Simulation summary

Crystal & Space group & Case & observed & Functional & Remark & V/N [Å³ per atom] \\
\hline
ZnGeN$_2$ & P$\bar{6}$m2 & external pressure of 8 GPa & ZnGeN2 (Pna21) at ambient pressure: volume = 11.40 Å³/atom (diffraction) & PBE+D3(BJ) & - & 11.8 \\
monoclinic FeRuTe₂Se₂ & P2/m, no. 10 & +1.5% biaxial strain in the (100) plane & - & r2SCAN meta-GGA & doubtful & 20.3 \\
gallium aluminum arsenide (GaAl$_5$As$_6$) & Pmm2 & under uniaxial strain of +1% in the [010] direction & - & PET-OMAD-S (machine-learned potential) & - & 23.0 \\
cesium lead oxide (Cs$_2$PbO$_3$) & Cmc2$_1$ & external pressure of 2 GPa & - & DFT (PBEsol) & - & 21.2 \\
Si & - & - & volume = 20.02 Å³/atom (298 K, diffraction) & DFT (PBE) & - & 20.4 \\
rock-salt BaSe & - & - & volume = 35.94 Å³/atom (diffraction) & r2SCAN meta-GGA & - & 37.0 \\
cadmium copper oxide (CdCuO$_2$) & P4/mmm & - & - & DFT (PBE) & - & 12.0 \\
ordered W$_{0.25}$Mo$_{0.75}$N & P$\bar{1}$ & - & - & MACE-MPA-0 (machine-learned potential) & - & 9.9 \\
ordered Sn$_{0.5}$Si$_2$Ge$_{1.5}$C & Cm & under uniaxial strain of -1% in the [001] direction & - & DFT (PBE) & - & 17.3 \\
ordered Bi$_2$Se$_{0.75}$S$_{0.25}$ & P3m1 & under uniaxial strain of +0.8% in the [0001] direction & - & DFT (PBE) & - & 31.5 \\
intermetallic Pt$_2$Al$_3$ & P$\bar{3}$m1 & - & - & r2SCAN meta-GGA & - & 15.9 \\
hcp Au & P63/mmc & +1.6% biaxial strain in the (11-20) plane & unstrained Au (P63/mmc): volume = 17.77 Å³/atom (diffraction) & EAM (force field) & - & 17.0 \\